First-principles data

C7H9NO2S [P1], under biaxial strain of +0.75% in the (100) plane by r2SCAN+D3(BJ) (remark: doubtful) → m_h* (harmonic average over directions) 4.631 m0
Pd3Pb4 [R-3m] by PET-MAD-S 1.6 (machine-learned potential) → Voigt–Reuss–Hill shear modulus 17.91 GPa, aggregate Young's modulus Y (VRH) 49.67 GPa, C11 88.93 GPa, C12 64.56 GPa, C13 62.12 GPa, C33 101.0 GPa
CrCu3 [Pm-3m] by PBEsol (remark: not the ground state) → elastic Debye temperature θ_D 368.6 K
CaPt2ZnSi [P4/nmm] by r2SCAN-L → ΔE_f -0.9 eV atom⁻¹
MgCd4S4Se [Imm2] by PET-MAD-S 1.6 (machine-learned potential) → average volume per atom 25 Å3/atom
C12H18Cd2Cl4N6Te2 [P-1] by OFR2 → calculated direct band gap 2.018 eV
epsilon-bismuth oxide by r²SCAN (remark: doubtful: two programs disagree under PBEsol) → unit-cell parameter a 5.087 Å; vs expt.: a = 4.955, b = 12.73, c = 5.585 Å (293 K, diffraction, on the paper's own axes)
CaAg2GeS4 [I-42m] by LDA → density of states within about 0.2 eV of the Fermi energy 0.012 states/eV per atom
SrZn2Sn2 [P21/m] by r²SCAN → density of states within about 0.2 eV of the Fermi energy 0.175 states/eV per atom
chalcopyrite CuGaTe2 [I-42d] by PBEsol → average volume per atom 27 Å3/atom
Bi2Ge2O7 [Fd-3m], uniaxially strained by +2.4% along [001] by HSE06 → density 8.525 g/cm³, mean nearest-neighbor separation 2.007 Å, shortest O nearest-neighbour distance 1.921 Å, first-shell O bond distance (max.) 2.203 Å, average transverse strain -0.695 %
rutile MgF2 [P42/mnm], +3% biaxial strain in the (110) plane, other dimensions held by PBEsol → ε(0) 6; vs expt.: unstrained MgF2 (P42/mnm): static permittivity = 5.1
MoNi2Ag [P4/mmm], using the MoNi2Zn cell parameters by r²SCAN → density of states within about 0.2 eV of the Fermi energy 0.600 states/eV per atom, Fermi velocity averaged over the Fermi surface 4.832 10⁵ m/s
Mn2FeCo [Amm2], -1% biaxial strain in the (001) plane by MEAM (force field) → average volume per atom 12 Å3/atom
C12H14N2O2Se4 [P21/c], using the C12H14N2O2S4 cell parameters by HSE06+D3 → calculated bandgap energy 1.7 eV
β-polonium by PBEsol → K_0 49 GPa